Computed values

Q: What does mBJ give for H2TiTeO6 (R-3) (cell parameters taken from H2HfTeO6)?
A: The calculated bandgap energy is 2.52 eV.

Task: estimate the PET-OMat-S (machine-learned potential) result for the tungsten chromium boride WCr2B3 (Amm2).
Answer: bulk modulus K 287 GPa

Q: What does HSE06@PBE give for GeSiO4 (I41md) (on the lattice of SnSiO4)?
A: The calculated direct band gap is 2.526 eV.

Q: What does rigid-ion Morse (force field) give for the strontium tin zirconium oxide Sr2SnZrO6 (Amm2)?
A: The V/N is 14.0 Å3/atom.

Task: estimate the PBEsol result for a freestanding sheet of Zr4Se7S (cell parameters taken from Mo4Se7S).
Answer: average nearest-neighbour interatomic distance 2.547 angstrom, geometric thickness (center to center of the outermost atoms) 3.707 angstrom and mean Zr-site bond distance (CN = 6) 2.620 angstrom

Q: What does MS2 give for VGeSi (F222) (cell parameters taken from TiGeSi)?
A: The average DOS within approximately ±0.2 eV of the Fermi level is 0.685 states/eV per atom.

In the lab, BaTiO3 (Pm-3m) shows a band gap of 3.41 eV (thermal gap from high-temperature equilibrium conductivity (above 600 C), conductivity minimum vs PO2).
Q: What does GW (G₀W₀@LDA) give for cubic BaTiO3 (Pm-3m)?
A: The calculated direct band gap is 3.185 eV.

Q: What does r2SCAN give for a freestanding sheet of GaS (gallium(II) sulfide) (in-plane strain: +3%, biaxial) (remark: without LO-TO splitting)?
A: The highest Γ-point phonon frequency is 353 cm^-1.

Q: What does r2SCAN give for the tantalum tungsten nitride TaW2N3 (R32) (+1% equibiaxial strain in (0001))?
A: The average DOS within approximately ±0.2 eV of the Fermi level is 0.459 states/eV per atom, the strain-induced change in total energy is 4.407 meV atom⁻¹ and the mean in-plane stress (negative in compression) is 6.676 GPa.

Task: estimate the PBEsol result for the hafnium niobium nitride HfNbN2 (P4/mmm) (remark: doubtful).
Answer: average band velocity magnitude at E_F 8.636 10⁵ m/s

Q: What does PBEsol+D3(BJ) give for the cesium copper bismuth fluoride Cs2CuBiF6 (Fm-3m)?
A: The hole effective mass (harmonic mean over directions) is 1.042 m₀.

Q: What does r2SCAN give for CsCl-type sodium fluoride?
A: The hole effective mass (harmonic mean over directions) is 2.532 m₀.

Q: What does PBE give for LaYAl2O6 (R32)?
A: The V/N is 10.8 Å3/atom.

Q: What does PBE give for MnGeO4 (Cmmm) (+2% biaxial strain in the (001) plane, other dimensions held)?
A: The calculated bandgap energy is 0.28 eV.

Task: estimate the vdW-DF result for TaTiW2 intermetallic (Pmmm).
Answer: calculated bandgap energy 0.00 eV

Task: estimate the r2SCAN result for the hafnium tungsten oxide HfWO5 (Pm) (+1.2% strain applied along the [001] axis).
Answer: a-axis length 3.870 angstrom, lattice constant b 3.782 angstrom, unit-cell parameter c 6.608 angstrom, density ρ 7.682 g/cm³, average nearest-neighbour interatomic distance 1.889 angstrom and shortest bond length from Hf to its first coordination sphere 1.964 angstrom

Q: What does PBE give for SnSi7C8 (P3m1)?
A: The hole effective mass (harmonic mean over directions) is 0.600 m₀.

Task: estimate the LDA result for SnPb2SeTe2 (P-3m1) (remark: doubtful: the gap is so narrow that the bands may be crossed or inverted).
Answer: calculated direct band gap 0.130 eV

Task: estimate the PBE result for BiAsO4 (bismuth arsenate) (P-4m2) (cell parameters taken from BiVO4).
Answer: average nearest-neighbour interatomic distance 2.033 angstrom and mean As-site bond distance (CN = 4) 1.913 angstrom

Q: What does PBE give for Ga7AlN2Sb6 (R3m)?
A: The V/N is 25.2 Å3/atom.

In experiments on unstrained VO (Fm-3m), the volume is 8.57 Å³/atom (diffraction).
Q: What does PBE+U give for VO (R-3m) (-1% uniaxial strain along [0001])?
A: The V/N is 10.4 Å3/atom.

Q: What does rigid-ion Morse (force field) give for NiAs-type BaO (P63/mmc) (+1% biaxial strain in the (0001) plane, other dimensions held)?
A: The strain-induced change in total energy is 1.566 meV atom⁻¹ and the mean in-plane stress (negative in compression) is 1.173 GPa.

Task: estimate the PBE+D3(BJ) result for Li2H2PCl (Amm2).
Answer: E_form -0.68 eV atom⁻¹

When Al4C3 (R-3m) is measured, the volume is 11.42 Å³/atom (diffraction).
Task: estimate the PBE result for rhombohedral aluminum carbide.
Answer: V/N 11.7 Å3/atom